Calculated properties

Task: estimate the TPSS result for monoclinic zirconia (P2₁/c).
Answer: calculated direct band gap 3.886 eV
Measurements on it find a smallest direct gap of 5.3 eV (monoclinic, electron energy loss spectroscopy).